Calculated properties

orthorhombic Ag2CdGeSeS3 (space group Pmn2_1) was studied in HSE06, where its computed bandgap equals 1.49 eV.
Within r2SCAN+rVV10, KSbTe2 (space group I4/mcm) is found to have a computed bandgap of 0.00 eV.
trigonal CsPbAs (space group P3m1) was studied in HSE06, where its computed bandgap equals 0.75 eV.
Within r2SCAN0, cubic CsPF6 (space group Pa-3) is found to have a computed bandgap of 11.51 eV.
rhombohedral SiHS (space group R-3) was studied in HSE06, where its computed bandgap equals 4.12 eV.
tetragonal Hg (space group I4/mcm) was studied in PBE, where its computed bandgap equals 0.61 eV. In the lab, Hg (solid) shows a band gap of 0 eV (a metal, no gap).
Within HSE06, orthorhombic RbCdAs (space group Pnma) is found to have a computed bandgap of 0.33 eV.
Within HSE06, orthorhombic RbAlSb2 (space group Pna2_1) is found to have a computed bandgap of 1.57 eV.
Within r2SCAN+rVV10, cubic RbNiBr3 (space group Pm-3m) is found to have a computed bandgap of 1.15 eV.
rhombohedral NbNBr (space group R-3m) was studied in HSE06, where its computed bandgap equals 0.00 eV.
tetragonal KAgIn2Te4 (space group I-4) was studied in HSE06, where its computed bandgap equals 0.75 eV.
monoclinic CsLiPtSe3 (space group P2_1/m) (start: r²SCAN) was studied in GW (G₀W₀@r2SCAN), where its computed bandgap equals 1.50 eV.
orthorhombic HgTe (space group Cmce) was studied in r2SCAN+rVV10, where its computed bandgap equals 0.18 eV. In experiments on HgTe (F-43m), the band gap is 0 eV (a semimetal, at an unstated temperature).
Within HSE06, Cs2NaSbF6 (space group P4/nmm) is found to have a computed bandgap of 6.09 eV.
Within HSE06, M-Nb2O5 is found to have a computed bandgap of 2.81 eV. Experiment gives Nb2O5 (phase not stated) a band gap of 3.4 eV (approximate).
Within r2SCAN, monoclinic RbScInSe3 (space group C2/m) is found to have a computed bandgap of 1.76 eV.
GdU2SbO4 (space group P4/mmm) was studied in r2SCAN, where its computed bandgap equals 0.27 eV.
Within HSE06, triclinic V2MoO8 (space group P1) is found to have a computed bandgap of 3.45 eV.
beta-Ni2As2O7 (space group C2/m) was studied in r2SCAN, where its computed bandgap equals 2.77 eV.
rhombohedral Tl3WO3F3 (space group R-3) was studied in r2SCAN+rVV10, where its computed bandgap equals 3.03 eV.
Within HSE06+D3, monoclinic KOH·H2O (space group P2_1) is found to have a computed bandgap of 6.36 eV.
Within r2SCAN+rVV10, orthorhombic K2PdBr2F2 (space group Pmm2) is found to have a computed bandgap of 1.16 eV.
Within HSEsol, CdIn2Se4 (space group I-42m) is found to have a computed bandgap of 1.60 eV. Experiment gives CdIn2Se4 (α, P-42m) a band gap of 1.55 eV (indirect, photoconductivity).
Within r2SCAN+rVV10, tetragonal Ca2NiN2 (space group I4/mmm) is found to have a computed bandgap of 0.91 eV.